DFT results

Within AM05, VS2 (space group Pa-3) (remark: doubtful: it includes the strain energy of another functional's geometry) is found to have a ΔE relative to P42/mnm of 152.8 meV/atom.
Within PBE, TlBiSSe (space group C2/m) is found to have an enthalpy of formation of -0.4 eV/atom.
Bi1 Ga1 Ge1 Te4 (space group I-4m2) was studied in PBE, where its ρ equals 6.384 g/cm³, its average nearest-neighbour interatomic distance equals 2.854 angstrom, its lattice parameter along the a axis equals 6.129 angstrom, its lattice parameter c equals 11.93 angstrom and its average nearest-neighbor distance at the 6-coordinate Ga site equals 2.966 angstrom.
Within RPBE+D3, InB3Sb4 (space group P-43m) (remark: doubtful) is found to have an isotropic shear modulus μ (Hill approximation) of 46.76 GPa, an isotropic Young's modulus in the Voigt–Reuss–Hill (VRH) scheme of 116.2 GPa, a C11 of 124.0 GPa, a C12 of 50.54 GPa, a C44 of 54.93 GPa and a Poisson's ratio (Hill) of 0.242.
Within PBEsol, lacunar spinel Mo4AlS8 (space group F-43m) (biaxial ε∥ = +1.5%, (001) plane) is found to have a ρ of 4.840 g/cm³, an average nearest-neighbour interatomic distance of 2.315 angstrom, a shortest Al–neighbor distance in the first coordination shell of 2.281 angstrom, a maximum distance from Al to its first-shell neighbors of 2.281 angstrom and a strain component in the direction normal to (001) of -1.451 %.
Within PBE+D3(BJ), Mo3 S6 Se2 W1 (space group Cm) (biaxial ε∥ = +1.5%, (100) plane) is found to have a calculated band gap of 0.7 eV.
Experiment gives Mo (Im-3m) a volume of 15.59 Å³/atom (diffraction). Within EAM (force field), Mo (molybdenum) is found to have a cell volume per atom of 16 Å³ per atom.
Experimentally, GaP (F-43m) has a hardness of 940 kgf/mm² (zincblende), a longitudinal speed of sound of 6.3 km/s, a transverse speed of sound of 3.75 km/s and a Debye temperature of 446 K (sphalerite). GaP (gallium phosphide) was studied in GFN1-xTB (tight binding), where its HV (empirical estimate) equals 5.982 GPa, its speed of sound (longitudinal, polycrystalline) equals 5.722 km/s, its S-wave velocity of the polycrystalline material equals 3.267 km/s and its Debye temperature from elastic constants equals 382.7 K.
TiSiO4 (titanium orthosilicate) (space group P2) (uniaxially strained by +3% along [001]) was studied in rigid-ion Morse (force field) (remark: without LO-TO splitting), where its top zone-centre optical mode equals 1024 1/cm.
CSi3 (space group R3m) (+1.2% biaxial strain in the (0001) plane) was studied in optB86b-vdW, where its density of states within about 0.2 eV of the Fermi energy equals 0.174 states/eV per atom and its average electron speed at the Fermi level equals 5.778 10⁵ m/s.
La1 O12 Sb5 (space group R-3m) (+2.4% biaxial strain in (0001), no Poisson relaxation) was studied in PBEsol, where its ΔE vs. the undeformed cell equals 12.49 meV/atom and its mean biaxial stress (tension positive) equals 5.689 GPa.
shcherbinaite (vanadium pentoxide) was studied in r2SCAN, where its Debye temperature from elastic constants equals 455.7 K.